Formula  Space group  System  Theory  Remark  E_form [eV/atom]  measured
FeB-type hafnium monosilicide  -  -  DFT (PBEsol)  -  -0.90  formation enthalpy = -142.26 kJ/mol
VW3Ge2Si6  C2/m, no. 12  -  PET-OMAD-S (machine-learned potential)  -  -0.35  -
Si5Ge2Sn3  R3m, no. 160  -  revPBE  -  0.13  -
antiferrodistortive strontium titanium oxide  -  -  MACE-MPA-0 (machine-learned potential)  -  -3.30  SrTiO3 (Pm-3m): formation enthalpy = -1671 kJ/mol, or -3.463 eV/atom (298 K, Kubaschewski's thermochemical tables)
aluminium nitride  Fm-3m, no. 225  -  DFT (PBEsol)  -  -1.35  AlN (P63mc): formation enthalpy = -76.5 kcal/mol (298 K)
Nb2WMo3  Cmm2, no. 35  -  PET-OMat-S (machine-learned potential)  -  -0.03  -
niobium disulphide  P63/mmc, no. 194  two-dimensional structure, 1 layer  PBE+D3(BJ)  -  -1.08  -
Bi2Te3  R-3m  -  MACE-MPA-0+D3(BJ) (machine-learned potential)  -  -0.25  formation enthalpy = -77.4 kJ/mol (298 K)
β-AlGaO3  -  -  WC  -  -2.55  -
B2CTe  P3m1, no. 156  two-dimensional structure, 1 layer  PBE+rVV10L  doubtful: it includes the strain energy of another functional's geometry  0.84  -
CdSiBi2  I-42d, no. 122  -  PBE+D3(BJ)  doubtful: it includes the strain energy of another functional's geometry  0.29  -
In3Ga5Al2Sb10  Pm, no. 6  -  DFT (PBE)  -  -0.13  -